formula; symmetry; case; theory; result; experiment
TiTaAl₂; P4/mmm, no. 123; -; DFT (PBEsol); "lowest optical phonon frequency at Γ (imaginary shown as negative) 132.6 cm-1; phonon resistivity ρ_ph perpendicular to c at T = 300 K 15.80 μΩ cm; c-axis resistivity due to electron-phonon scattering at 300 K 16.88 μΩ cm; e-ph coupling constant 0.385; electron mean free path at 300 K 6.923 nm"; -
B₂NP; Cm, no. 8; +0.75% axial strain in the [010] direction; r2SCAN+D3(BJ); E_strained − E_unstrained 0.838 meV per atom; -
NbRu2Al; Fm-3m; -; r2SCAN meta-GGA; average volume per atom 15 Å3/atom; volume 14.43 Å³/atom (diffraction)
Al₂BP₃; I4̄m2, no. 119; +1% [100] uniaxial strain, lateral dimensions fixed; r2SCAN meta-GGA; hole effective mass (harmonic mean over directions) 0.346 m_0; -